DFT results

| formula | symmetry | system | functional | calculated band gap [eV] | expt. |
|---|---|---|---|---|---|
| BeCd6SeTe6 | R3m | - | r²SCAN0 | 2.30 | - |
| Ca2MgPAs | Cmc21 | - | hybrid DFT (HSE06) | 2.06 | - |
| Au2Cu3In | P-6m2 | on the lattice of Au2Ag3In | SOGGA | 0.00 | - |
| strontium phosphide (Sr3P2) | P-3m1 | - | DD-PBE0 | 1.25 | - |
| La-Cu-Ni compound La2CuNi2 | Immm | - | vdW-DF-C09 | 0.00 | - |
| W-Ru compound WRu | Cmmm | on the lattice of TaRu | hybrid DFT (HSE06) | 0.00 | unstrained WRu (phase not stated): band gap 0 eV (a metal, no gap) |
| NaCl-type cadmium selenide | - | +2% biaxial strain in the (001) plane | DFT (PBEsol) | 0.00 | unstrained CdSe (phase not stated): band gap 1.67 eV (300 K, direct; zincblende and wurtzite not distinguished) |
| Sr3Al2S6 | I4/mmm | - | GW (G0W0 from r²SCAN) | 1.25 | - |
| gallium aluminum arsenide GaAl2As3 | P3m1 | - | BLYP | 0.59 | - |
| Na-Mg-Au-In compound NaMgAu2In2 | P-3m1 | - | DFT (PBEsol) | 0.00 | - |
| Ti4Pt4Pb3Si | Amm2 | on the lattice of Ti4Pt4Ge3Si | DD-RSH-CAM | 0.87 | - |
| cadmium germanium phosphide (CdGeP2) | P-4m2 | - | hybrid DFT (HSE06) | 0.48 | CdGeP2 (I-42d): band gap 1.8 eV |
| KNaCa2Cl2Br4 | Amm2 | - | r²SCAN+D4 | 5.15 | - |
| ordered Sr0.5Ca0.5O | P4/mmm | at 4 GPa | hybrid DFT (HSE06) | 4.91 | - |
| MgZn3Se2Te2 | Amm2 | - | DD-r²SCANH | 2.44 | - |
| Mg-Ru-Al compound MgRuAl | Pmmm | - | SCAN | 0.00 | - |